Calculated properties

MEAM (force field) run on monoclinic Co5Cu (P2/m, no. 10), -3% biaxial strain in the (010) plane finished: atomic volume = 10.9 Å^3/atom
r²SCAN+rVV10 run on V7Ge (Pm-3) finished: atomic volume = 13.2 Å^3/atom
r²SCAN run on BiSbO4 (I41/amd) finished: atomic volume = 15.9 Å^3/atom; vs experiment: BiSbO4 (C2/c): volume 12.86 Å³/atom (293 K, diffraction)
r²SCAN run on trigonal CdZn5Se4Te2 (P31m, no. 157), -1.6% biaxial strain in the (0001) plane finished: atomic volume = 25.0 Å^3/atom
GGA-PBEsol run on tetragonal CrPt4Ni3 (I4/mmm, no. 139), -2.4% uniaxial strain along [001] finished: atomic volume = 12.9 Å^3/atom
PET-OMat-S (machine-learned potential) run on orthorhombic BaYCuTe2Se (Cmc21, no. 36) finished: atomic volume = 30.3 Å^3/atom
r²SCAN run on FePt8 (I4/mmm) finished: atomic volume = 15.0 Å^3/atom
EAM (force field) run on Ti2PtAl3 (P63/mmc) (remark: doubtful: it relaxed to a cell whose proportions differ from the given one's by over 8%) finished: atomic volume = 16.6 Å^3/atom
r²SCAN run on orthorhombic Fe2Ni (Immm, no. 71) (remark: doubtful: it relaxed to a cell whose proportions differ from the given one's by over 8%) finished: atomic volume = 11.5 Å^3/atom
MACE-MPA-0 (machine-learned potential) run on Ba2FePtO6 (Fm-3m) finished: atomic volume = 13.5 Å^3/atom
r²SCAN+D3(BJ) run on triclinic C2H6N10S2 (P-1, no. 2), at 1.5 GPa finished: atomic volume = 9.8 Å^3/atom
r²SCAN run on zinc orthosilicate-V (Imma, no. 74), -3% biaxial strain in the (001) plane finished: atomic volume = 9.7 Å^3/atom; vs experiment: unstrained Zn2SiO4 (Imma): volume 9.90 Å³/atom (diffraction)
LDA run on CrMn2Pd (Fm-3m) (remark: doubtful) finished: atomic volume = 12.2 Å^3/atom
rVV10 run on orthorhombic carbon dioxide (Pbcn, no. 60), -2.25% biaxial strain in the (100) plane finished: atomic volume = 13.8 Å^3/atom; vs experiment: unstrained CO2 (Pa-3): volume 14.82 Å³/atom (150 K, diffraction)
r²SCAN run on chalcopyrite magnesium silicon arsenide (I-42d, no. 122), -4.5% biaxial strain in the (100) plane finished: atomic volume = 22.2 Å^3/atom
LDA run on rhombohedral Ca2AuO2Cl (R-3m, no. 166) finished: atomic volume = 17.7 Å^3/atom